DFT results

Compound & Symmetry & System & Functional & Remark & Result & experiment \\
\hline
ZrGeO$_4$ (zirconium germanate) & Cmmm, #65 & - & GW (G0W0@PBE) & - & theoretical band gap 2.84 eV & - \\
KCdCO$_3$H & P-6m2, #187 & - & PBEsol & - & electron band mass 0.34 m_0 & - \\
VMn2Si & P4/mmm & -1.5% biaxial strain in the (001) plane & WC & - & orbital moment m$_{orb}$ of the most strongly magnetic element 0.013 Bohr magnetons; E$_{strained}$ − E$_{unstrained}$ 7.457 meV/atom; mean in-plane normal stress in the tension-positive convention -6.810 GPa & - \\
YbAu$_2$ & P6/mmm, #191 & - & OFR2 & - & heat of formation -0.88 eV atom⁻¹ & - \\
bismuthinite (Bi2S3) & Pnma & -3% uniaxial strain along [001] & CHGNet 0.3.0+D3(BJ) (machine-learned potential) & - & E$_{strained}$ − E$_{unstrained}$ 1.364 meV/atom; stress along the uniaxial loading direction (positive for tension) -0.603 GPa & - \\
Bi$_4$SnS$_4$ & C2/m, #12 & - & PET-OMat-S (machine-learned potential) & - & lowest q = 0 optical phonon frequency ν$_{opt}$ (minus sign if imaginary) -48.03 cm⁻¹ & - \\
AuZrPO$_5$ & C2/c, #15 & - & PBEsol & - & theoretical minimum direct band gap 2.484 eV & - \\
β-acetonitrile (C2H3N) & Cmc21 & +4.5% uniaxial strain along [010] & HSE06+D3 & - & theoretical band gap 8.12 eV & - \\
UBi (uranium monobismuthide) & Fm-3m, #225 & - & HSE06 & - & magnetization M 1.49 μ_B/atom & - \\
Pd$_3$Co$_4$Ni & Pm, #6 & - & MACE-MPA-0 (machine-learned potential) & - & lowest q = 0 optical phonon frequency ν$_{opt}$ (minus sign if imaginary) 88.23 cm⁻¹ & - \\
ScHfYTi$_5$ & Amm2, #38 & - & MACE-MPA-0 (machine-learned potential) & - & isotropic shear modulus μ (Hill approximation) 34.29 GPa; aggregate Young's modulus Y (VRH) 91.10 GPa; ν$_{VRH}$ 0.329; longitudinal sound velocity v$_l$ (polycrystalline) 4.836 km s⁻¹; aggregate shear-wave velocity V$_S$ 2.444 km s⁻¹; Debye temperature Θ$_D$ from the average sound velocity 300.8 K & - \\
CS$_{14}$ & R-3m, #166 & at a pressure of 3 GPa & PBEsol+D3(BJ) & - & volume per atom 19.8 Å3/atom & CS14 (R-3m) at ambient pressure: volume = 25.30 Å³/atom (diffraction) \\
HfPdAg & I4mm, #107 & +0.5% strain applied along the [110] axis & HSE06 & - & mean density of states in a window of roughly ±0.2 eV centred on E$_F$ 0.257 states/eV per atom; mean carrier speed at the Fermi energy 7.290 10⁵ m/s & - \\
Ag$_2$CdSiSe$_2$Te$_2$ & Fmm2, #42 & - & HSE06 & - & heat of formation -0.36 eV atom⁻¹ & - \\
SrCo$_2$SiGe & I4mm, #107 & - & LDA & - & mean density of states in a window of roughly ±0.2 eV centred on E$_F$ 0.468 states/eV per atom & - \\
BeHg$_4$Te$_5$ & I-4, #82 & +1.6% isotropic strain within the (001) plane & PET-OMat-S (machine-learned potential) & - & volume per atom 33.8 Å3/atom & - \\
Fe2Ir5Si & Pbam & - & PBEsol & not the ground state & lowest q = 0 optical phonon frequency ν$_{opt}$ (minus sign if imaginary) 54.12 cm⁻¹ & - \\
CGe$_{14}$Si & P3m1, #156 & - & TASK & - & mean density of states in a window of roughly ±0.4 eV centred on E$_F$ 0.043 states/eV per atom & - \\
B2CEr & Pmma, No. 51 & - & PBEsol & - & density 7.854 g cm⁻³; average nearest-neighbor distance 1.716 angstrom; lattice parameter a 5.994 angstrom; unit cell dimension b 3.458 angstrom; length of lattice vector c 4.098 angstrom; ⟨d⟩ from the Er site to its 16 NNs 2.715 angstrom & - \\
CaZn$_2$S$_3$ & C2/m, #12 & - & PBEsol & - & lowest q = 0 optical phonon frequency ν$_{opt}$ (minus sign if imaginary) -54.01 cm⁻¹; mean electronic dielectric constant ε$_∞$ 8.051; static refractive index n(0) averaged over directions 2.837 & - \\
ε-tricobalt nitride & - & -1.5% isotropic strain within the (11-20) plane & SevenNet-l3i5 (machine-learned potential) & - & volume per atom 9.8 Å3/atom & - \\
LiNO3 & R-3c & - & PBEsol & - & electron band mass 3.72 m_0 & - \\
Au2SnS2Se & Cmc21 & - & PET-OMAD-S+D3(BJ) (machine-learned potential) & - & lowest q = 0 optical phonon frequency ν$_{opt}$ (minus sign if imaginary) 27.96 cm⁻¹ & - \\
CsPbI$_3$ (cesium lead triiodide) & Cmcm, #63 & - & r2SCAN & - & bulk modulus 15 GPa & CsPbI3 (Pnma): bulk modulus = 14 GPa (powder, synchrotron XRD in a diamond anvil cell) \\
UAgSi & P6$_3$/mmc, #194 & - & LDA & - & mean density of states in a window of roughly ±0.2 eV centred on E$_F$ 1.529 states/eV per atom; degree of spin polarisation around E$_F$ 22.33 %; highest spin moment of any atom 1.897 Bohr magnetons & - \\
Zr2PdNiCu2In2 & P-4m2 & - & optPBE-vdW & - & volume per atom 17.0 Å3/atom & - \\
Ba$_2$Ag$_3$Se$_2$P$_2$ & I4/mmm, #139 & - & r2SCAN & - & density 5.854 g cm⁻³; average nearest-neighbor distance 2.768 angstrom; lattice parameter a 4.677 angstrom; length of lattice vector c 21.22 angstrom; ⟨d⟩ from the P site to its 2 NNs 2.339 angstrom & - \\
Pd$_5$AuBi$_4$ & Immm, #71 & at a pressure of 6 GPa & r2SCAN & - & distance from palladium to the furthest atom in its first coordination sphere 2.864 angstrom; relative change in volume ΔV/V$_0$ -5.098 % & - \\
ordered Sc$_{0.5}$Ga$_{0.25}$Al$_{0.25}$N & I-4, #82 & -3% strain applied along the [110] axis & r2SCAN & - & static relative permittivity 11.0 & - \\
CrFeIr$_2$ & Pmmm, #47 & +3% isotropic strain within the (001) plane & TM & doubtful & magnetization M 0.38 μ_B/atom & - \\
YCo$_3$Ni$_2$ & P6/mmm, #191 & two-up, one-down spin sequence & PBEsol & - & average nearest-neighbor distance 2.459 angstrom & - \\
C2CuN2Se2 & P21/c & on the lattice of C2HgN2Se2 & r²SCAN+D3(BJ) & - & average nearest-neighbor distance 1.520 angstrom; ⟨d⟩ from the Cu site to its 4 NNs 2.541 angstrom & - \\